First-principles data

At the r²SCAN level, Ta3Ge4Si2 (space group C2) (remark: doubtful: it includes the strain energy of another functional's geometry) shows a formation energy of -0.26 eV per atom.

At the GGA-PBEsol level, the neutral O interstitial in wurtzite AlP (48-atom cell) shows a largest shift of a host atom of 0.430 Å.

According to GGA-PBE, the (11-20) surface of PbSnTe2 (space group R-3m) (9.0 Å film) has an ionization energy of 4.53 eV.

At the GGA-PBE level, the (001) surface of Ru2Ni2Cu (space group C2/m) (5.4 Å film) (remark: doubtful: it includes the strain energy of another functional's geometry) shows a surface energy of 3.14 J/m².

At the GGA-PBE level, a (010)-oriented ordered BiSbSe0.5Te2.5 surface (space group Cm) (8.6 Å film) shows an electron affinity of 4.15 eV.

According to vdW-DF-C09, a (11-20)-oriented ordered TlCl0.5Br0.5 surface (space group R-3m) (4.5 Å film) has a surface energy of 0.24 J/m².

At the r²SCAN level, InGaAlAs3 (space group P3m1) shows a lattice constant a of 4.109 Å and a lattice constant c of 10.10 Å.

At the revPBE level, O-site As (site 3 of 5) in ordered Mg0.4Zn0.6O (space group R3m) (1 in 20) (remark: doubtful: it includes the strain energy of another functional's geometry) shows a substitution energy of 5.21 eV.

According to PBE+rVV10L, Ca2SnO4 (space group Pbam) has a calculated band gap of 2.86 eV. Experimentally, Ca2SnO4 (Pbam) has a band gap of 5.05 eV.

At the GGA-PBEsol level, Zn-site Ga (next to 3 S and 1 Te) in ordered ZnS0.5Te0.5 (space group R3m) (25% Ga) shows a lattice constant a of 4.162 Å, a lattice constant c of 19.45 Å, a mean distance from the doped site to its 4 nearest neighbours of 2.516 Å and a change in volume per atom of 3.808 %.

At the GGA-PBE level, Ni3P2Cl2 (space group C2/m) shows an elastic Debye temperature of 346.3 K.

At the GGA-PBE level, the (0001) surface of Sn (space group P63/mmc) (23.0 Å film, hydrogen-capped) shows a work function of 4.56 eV.

At the HSE06@PBE level, a nanosheet of SnSeS (space group P1) (1 layer) shows a calculated smallest direct gap of 2.134 eV.

According to PBE0@PBE, the neutral O interstitial in Ga2AlP3 (space group I-4m2) (30-atom cell) has a calculated widest gap near the Fermi level of 2.925 eV and a calculated gap between filled and empty levels of 2.925 eV.

According to PBE+D2, TiN (space group I4/mmm) (under +3.6% of biaxial strain in the (001) plane) has a density of states within about 0.4 eV of the Fermi level of 0.465 states/eV per atom.

According to GGA-PBE, a neutral vacancy on the Hf sublattice (next to 6 N) in Hf2Ti2CN3 (space group R3m) (32-atom cell, from the pure elements) (remark: doubtful: it includes the strain energy of another functional's geometry) has a formation energy of 2.67 eV.

According to revTPSS, a (010)-oriented ordered In0.25Ga0.75As surface (space group Cm) (8.3 Å film) has an ionization energy of 5.18 eV.

According to RPBE, ordered AlP0.25As0.75 (space group Pm) (remark: doubtful) has an electron effective mass of 0.31 electron masses.

According to HSE06@PBE, the (11-20) surface of Ag2ClBr (space group R-3m) (4.1 Å film) has a calculated smallest direct gap of 4.112 eV.

According to MACE-MPA-0+D3(BJ) (machine-learned potential), ordered Si0.75Ge0.25C (space group P-43m) has a transverse speed of sound in a polycrystal of 6.101 km/s and an elastic Debye temperature of 911.0 K.

According to GGA-PBEsol, Li2Ge2TaNbO10 (space group P21/m) (remark: doubtful: it includes the strain energy of another functional's geometry) has an energy of mixing from LiGeNbO5 and LiGeTaO5 in the Pnma structure of 0.926 meV/atom.

According to PBE+D3(BJ), a nanosheet of WTeS (space group C2/m) (2 layers) has an ionization energy of 4.62 eV.

At the PET-MAD-S 1.6+D3(BJ) (machine-learned potential) level, Cs2SnI6 double perovskite shows a formation energy of -1.34 eV per atom.

At the GGA-PBE level, a (10-10)-oriented MgAl surface (space group R-3m) (6.2 Å film) (remark: doubtful) shows a density of states within about 0.2 eV of the Fermi level of 0.459 states/eV per atom.

At the HSEsol level, a (100)-oriented ordered Mg0.2Cd0.2Zn0.6Se surface (space group Imm2) (6.1 Å film) shows a calculated band gap of 2.63 eV.

According to GGA-PBEsol, O-site N (next to 1 Hf, 1 Ti and 1 Zr) in ordered Hf0.5Zr0.25Ti0.25O2 (space group C222) (1 in 32) has a lattice constant a of 5.566 Å, a lattice constant b of 10.34 Å, a lattice constant c of 5.575 Å, a mean distance from the doped site to its 3 nearest neighbours of 2.108 Å and a change in volume per atom of 0.298 %.

According to GGA-PBEsol, Ni-site Cu in NiB (space group Cmcm) (1 in 12) has a lattice constant a of 2.907 Å, a lattice constant b of 7.325 Å, a lattice constant c of 2.971 Å, a mean distance from the doped site to its 7 nearest neighbours of 2.187 Å and a change in volume per atom of 0.883 %.

At the PBE+D3(BJ) level, a nanosheet of BiSbTe3 (space group P2_1/m) (2 layers) shows an ionization energy of 4.81 eV.

According to vdW-DF-C09, a (100)-oriented ordered Ta0.8Nb0.2C surface (space group C2/m) (18.3 Å film) (remark: doubtful: it includes the strain energy of another functional's geometry) has a surface energy of 3.96 J/m².

According to GGA-PBE, a (11-20)-oriented Hf2CN surface (space group R-3m) (4.8 Å film) has a density of states within about 0.2 eV of the Fermi level of 0.441 states/eV per atom.

According to GGA-PBEsol, Ca3SnH2 (space group Cmcm) has a lattice constant a of 8.748 Å, a lattice constant b of 11.21 Å, a lattice constant c of 5.209 Å, a density of 3.133 g/cm³, a mean distance to the nearest neighbour of 2.390 Å and a shortest distance between two atoms of 2.209 Å. Experimentally, it has a = 8.866, b = 11.371, c = 5.22 Å (296 K, diffraction, on the paper's own axes).

According to PET-OMat-S (machine-learned potential), a sheet of Bi5SbTe8Se has a formation energy of -0.22 eV per atom.